Computed values

formula	space group	case	theory	bulk elastic modulus [GPa]	measured
cubic MgS (magnesium sulfide)	No. 225	same cell size and shape as MgSe	DFT-PBE	37	MgS (Fm-3m): bulk modulus 78.9 GPa (powder, high-pressure equation of state)
rutile TiO2	P42/mnm	-	GFN1-xTB (tight binding)	145	bulk modulus 203 GPa (rutile, powder, isothermal, K' assumed 4, cubic anvil press XRD)
rhombohedral Zr2Ni8AgGa	No. 160	-	SevenNet-l3i5 (machine-learned potential)	194	-
monoclinic ordered Ga0.8Al0.2P	No. 8	-	GFN1-xTB (tight binding)	69	-